Simulation summary

ordered PtSn0.5Si0.5 (Pmn2_1) (under biaxial strain of -2% in the (001) plane) was studied in PET-OMAD-S (machine-learned potential), where its mean atomic volume equals 16.6 Å³ per atom. Within PBE0@PBE, LaYAl2O6 (I-42m) (under biaxial strain of +2% in the (100) plane) is found to have a theoretical band gap of 5.98 eV. ZnGeAs2 (R3m) was studied in r2SCAN, where its mean atomic volume equals 22.8 Å³ per atom. Experimentally, ZnGeAs2 (I-42d) has a volume of 22.40 Å³/atom (diffraction). SnZnO2 (P4mm) (at p = 4.5 GPa) was studied in LDA, where its hole effective mass (harmonic mean over directions) equals 0.452 m_0. LiAg3Cl4 (C2/m) (under biaxial strain of +3% in the (001) plane, other dimensions fixed) was studied in PBE (remark: doubtful), where its hole effective mass (harmonic mean over directions) equals 1.119 m_0. SbGa3P3As (Cm) was studied in PBE, where its Sb-site bond length averaged over the 4 nearest neighbours equals 2.696 Å. Within SevenNet-0 (machine-learned potential), BaCaSi4 (C2221) (+2.25% biaxial strain in the (010) plane, other dimensions held) is found to have an E(ε) − E(0) of 8.047 meV/atom and a mean in-plane stress σ∥ (positive = tensile) of 2.298 GPa. Within PBEsol, GeBiSbTe4 (I-4m2) is found to have a length of lattice vector a of 6.077 Å, a unit-cell parameter c of 12.04 Å, a mass per unit volume of 6.824 g/cc and an avg. NN distance rNN of 2.986 Å.